When the Au-Al compound AuAl (No. 129) is calculated with HSE06, the theoretical electronic band gap is 0.00 eV. As measured, AuAl (monoclinic B31, P21/m) has a band gap of 0 eV (metallic, no gap). When the (11-20) surface plane of PbAl2ZrO6 (lead aluminum zirconium oxide) (No. 164) (slab thickness = 6.9 Å) is calculated with WC, the theoretical electronic band gap is 1.27 eV. We ran r²SCAN+rVV10 on Ta2Cr (I4/mmm) and found that its theoretical electronic band gap is 0.00 eV. When Y2PbTe4 (yttrium lead telluride) (No. 12) is calculated with r2SCAN, the theoretical electronic band gap is 0.92 eV. When the (001) surface plane of Ta-V-W compound TaV5W6 (No. 71) (slab thickness = 13.0 Å) is calculated with HSE06, the theoretical electronic band gap is 0.00 eV. We ran PBEsol on a (100)-oriented film of HfWO4 (hafnium tungsten oxide) (thickness ≈ 10 Å, indexed as {110} in the underlying tetragonal cell, S substituted for the outermost O) and found that its theoretical electronic band gap is 0.00 eV. When the (001) surface plane of La-Pd-Au compound La2Pd2Au3 (No. 12) (slab thickness = 20.1 Å) is calculated with HSE06, the theoretical electronic band gap is 0.00 eV. When BaSrTe2 (barium strontium telluride) (No. 166) is calculated with r²SCAN+D3(BJ), the theoretical electronic band gap is 1.99 eV. We ran PBEsol on Cu2SiSeTe2 (No. 36) and found that its theoretical electronic band gap is 0.28 eV. When the (001) surface plane of calcium carbonate (CaCO3) (No. 2) (slab thickness = 6.2 Å) is calculated with HSE06, the theoretical electronic band gap is 6.05 eV. When a two-dimensional (2D) nanosheet of bismuth tellurochloride (BiTeCl) (No. 186) (1L) is calculated with LDA, the theoretical electronic band gap is 1.72 eV. When bulk BiTeCl (polar hexagonal layered, P63mc) is measured, the band gap is 0.7 eV (optical spectroscopy). When the (11-20) surface plane of ZnLaAsN (No. 160) (slab thickness = 4.0 Å) is calculated with AM05, the theoretical electronic band gap is 0.00 eV. We ran HISS+SOC on ZrTa2SiC4 (P3m1) and found that its theoretical electronic band gap is 0.00 eV. We ran HSE06 on the (010) surface plane of AuSn3Sb (gold tin antimonide) (No. 14) (slab thickness = 8.9 Å) and found that its theoretical electronic band gap is 0.00 eV. When the Hf-Rh-Cu compound Hf4RhCu (No. 123) is calculated with HSE06, the theoretical electronic band gap is 0.00 eV. We ran HSE06 on the (100) surface plane of distrontium cerate (Sr2CeO4) (No. 55) (slab thickness = 12.1 Å) and found that its theoretical electronic band gap is 3.32 eV.